First-principles data

Q: What does DFT (PBE) give for rock-salt LaSe (space group Fm-3m)?
A: The mean atomic volume is 29 Å^3/atom.
Measurements on LaSe (Fm-3m) find a volume of 27.65 Å³/atom (diffraction).

Task: estimate the rev-vdW-DF2 result for Cu₂LuSi₂ (space group I4/mmm).
Answer: mean atomic volume 15 Å^3/atom

Q: What does DFT (PBEsol) give for hcp yttrium (space group P6₃/mmc) (remark: without LO-TO splitting)?
A: The highest-frequency Γ mode without LO–TO splitting is 157 cm-1.

Q: What does DFT (PBEsol) give for rock-salt NbC (space group Fm-3m) (+1.5% uniaxial strain along [001])?
A: The density ρ is 7.826 g/cc, the mean nearest-neighbour distance is 2.220 angstrom, the distance from niobium to the closest atom in its first coordination shell is 2.220 angstrom, the longest Nb–neighbour distance in the first coordination sphere is 2.258 angstrom and the ⟨ε⊥⟩ is -0.218 %.
In the lab, unstrained NbC (Fm-3m) shows a density of 7.8 g/cm³ (298 K).

Q: What does PET-MAD-S 1.6 (machine-learned potential) give for ringwoodite (dimagnesium silicate) (biaxially strained by -0.8% in the (001) plane)?
A: The elastic strain energy is 1.408 meV atom⁻¹ and the ⟨σ∥⟩ (tension positive) is -3.063 GPa.

Task: estimate the PBEsol+D3(BJ) result for stishovite (silicon dioxide) (+1% strain applied along the [110] axis).
Answer: calculated minimum direct band gap 5.240 eV
In experiments on unstrained SiO2 (P42/mnm), the optical gap is 8.75 eV (single crystal, 290 K, optical absorption threshold).

Q: What does r2SCAN meta-GGA give for NbRu₃Ta₂ (space group P4/mmm)?
A: The electronic density of states near the Fermi level (within about 0.2 eV) is 0.676 states/eV per atom, the intraband plasma frequency ωp (isotropic average) is 4.667 eV, the in-plane Drude plasma frequency is 4.888 eV, the unscreened plasma frequency along c is 4.189 eV, the (ρλ)_avg over directions is 10.94 10⁻¹⁶ Ω m² and the ρλ perpendicular to the c-axis is 10.80 10⁻¹⁶ Ω m².

Task: estimate the PET-OMAD-S (machine-learned potential) result for Al₃As₂InSb₂ (space group P4̄m2).
Answer: formation energy per atom -0.2 eV/atom

Task: estimate the RPBE result for zinc-blende indium(III) phosphide (space group F4̄3m) ((001)-plane biaxial strain: +1.5%, cell clamped out of plane).
Answer: elastic strain energy 4.124 meV atom⁻¹ and ⟨σ∥⟩ (tension positive) 1.720 GPa

Q: What does PET-OMAD-S (machine-learned potential) give for P₂Pd₂Sr (space group I4/mmm)?
A: The compression modulus is 113 GPa.

Q: What does PET-OMAD-S (machine-learned potential) give for TlBiTe2 (space group C2/m)?
A: The GH is 17.59 GPa, the E_VRH is 44.52 GPa, the Γ-point frequency of the computational cell's topmost phonon branch is 112.4 cm-1, the Poisson's ratio νH in the Hill approximation is 0.266, the polycrystalline longitudinal elastic wave velocity vl is 2.582 km s⁻¹ and the S-wave velocity of the polycrystalline material is 1.459 km s⁻¹.

Q: What does DFT-LDA give for cubic aluminium antimonide?
A: The directionally averaged hole effective mass (harmonic mean) is 0.176 m_0.
In experiments on AlSb (F-43m), the hole mass is 0.4 m_e.

Q: What does DFT (PBEsol) give for InN₃Sc₂ (space group I4/mmm) (-2.4% strain applied along the [001] axis)?
A: The ⟨ε⊥⟩ is 0.659 %.

Q: What does PET-OMAD-S (machine-learned potential) give for hexagonal close-packed rhenium (P = 4 GPa)?
A: The elastic constant C44 is 137.6 GPa, the Poisson's ratio νH in the Hill approximation is 0.323, the polycrystalline longitudinal elastic wave velocity vl is 4.949 km s⁻¹, the S-wave velocity of the polycrystalline material is 2.530 km s⁻¹ and the Debye characteristic temperature from elastic data is 347.0 K.
Experiment gives Re (P63/mmc) at ambient pressure a C44 of 161 GPa (single crystal), a longitudinal speed of sound of 5.3 km/s (polycrystal) and a Debye temperature of 430 K (compiled low-temperature limit). Experiment gives Re (hcp (A3), P63/mmc) at ambient pressure a Poisson's ratio of 0.286. Experiment gives Re (hcp, P63/mmc) at ambient pressure a transverse speed of sound of 2930 m/s.

Q: What does MS2 give for calcite calcium carbonate?
A: The directionally averaged hole effective mass (harmonic mean) is 2.713 m_0.

Q: What does DFT (PBEsol) give for C₂K₂Pd (space group P3̄m1) (+1.5% strain applied along the [0001] axis)?
A: The lowest ω_opt(Γ) (< 0 if imaginary) is 53.21 cm-1.

Task: estimate the optB88-vdW result for TiPdGe (space group F-43m).
Answer: elastic constant C44 66.46 GPa, Poisson's ratio νH in the Hill approximation 0.341, polycrystalline longitudinal elastic wave velocity vl 5.231 km s⁻¹, S-wave velocity of the polycrystalline material 2.570 km s⁻¹ and Debye characteristic temperature from elastic data 329.0 K

Task: estimate the DFT (PBEsol) result for AuPdSbSn (space group P3m1) (remark: without LO-TO splitting).
Answer: highest-frequency Γ mode without LO–TO splitting 188 cm-1

Task: estimate the PW91 result for AlInO₃ (space group R3m) (biaxially strained by -1.2% in the (0001) plane).
Answer: calculated minimum direct band gap 2.255 eV

Q: What does DFT-LDA give for Ru₂TaTi (space group P4/mmm)?
A: The electronic density of states near the Fermi level (within about 0.2 eV) is 0.773 states/eV per atom and the average Fermi velocity is 3.317 10⁵ m/s.

Task: estimate the DFT (PBEsol) result for face-centered cubic metallic lead (P = 1 GPa).
Answer: elastic constant C44 21.59 GPa, Poisson's ratio νH in the Hill approximation 0.382, polycrystalline longitudinal elastic wave velocity vl 2.439 km s⁻¹, S-wave velocity of the polycrystalline material 1.065 km s⁻¹ and Debye characteristic temperature from elastic data 115.9 K
In the lab, Pb (Fm-3m) at ambient pressure shows a C44 of 14.4 GPa (single crystal, 293 K, adiabatic, vibrating rod resonance), a Poisson's ratio of 0.44 (polycrystal, 295 K), a longitudinal speed of sound of 2050 m/s, or 2.05 km/s, a transverse speed of sound of 0.86 km/s (298 K) and a Debye temperature of 105 K (0 K, from elastic constants).

Q: What does DFT-LDA give for AgPt (space group P4/mmm)?
A: The mean atomic volume is 15 Å^3/atom.

Q: What does DFT-LDA give for AlN₂Sc (space group P4̄m2) (biaxially strained by +1% in the (001) plane)?
A: The mean atomic volume is 12 Å^3/atom.

Q: What does DFT (PBEsol) give for Ni₃O₂Sn₂ (space group R3̄m)?
A: The density ρ is 7.413 g/cc, the mean nearest-neighbour distance is 2.094 angstrom, the a-axis length is 5.332 angstrom, the unit-cell edge length c is 12.16 angstrom and the mean O-site bond distance (CN = 3) is 1.890 angstrom.

Q: What does DFT (PBEsol) give for B2 LaMg (space group Pm3̄m)?
A: The mean atomic volume is 30 Å^3/atom.
In experiments on LaMg (Pm-3m), the volume is 31.17 Å³/atom (diffraction).

Q: What does DFT (PBEsol) give for Al₃InN₄ (space group Cm)?
A: The average distance from In to its 4 nearest neighbors is 2.097 angstrom and the average distance from Al to its 4 nearest neighbors is 1.922 angstrom.

Q: What does DFT (PBEsol) give for TaNbN2 (space group P4/mmm)?
A: The lowest ω_opt(Γ) (< 0 if imaginary) is -247.9 cm-1.

Task: estimate the rSCAN result for sphalerite zinc telluride ((110)-plane biaxial strain: -1.5%, cell clamped out of plane).
Answer: calculated band-gap energy 1.9 eV
Experiment gives unstrained ZnTe (zinc blende, F-43m) a band gap of 2.25 eV.

Task: estimate the DFT (PBE) result for Al₂NbTa (space group I4/mmm).
Answer: formation energy per atom -0.3 eV/atom

Task: estimate the revPBE result for A15 Nb₃Sb (remark: doubtful).
Answer: electronic density of states near the Fermi level (within about 0.2 eV) 0.484 states/eV per atom

Task: estimate the DFT (PBEsol) result for lanthanum oxide chloride (LaOCl) (space group P4/nmm) (remark: without LO-TO splitting).
Answer: highest-frequency Γ mode without LO–TO splitting 461 cm-1

Q: What does GFN1-xTB (tight binding) give for CuAu-ordered AlAs₂Ga (space group P4̄m2) (-1.2% strain applied along the [001] axis)?
A: The elastic strain energy is 0.527 meV atom⁻¹ and the longitudinal stress in uniaxial tension (+) or compression (−) is -0.609 GPa.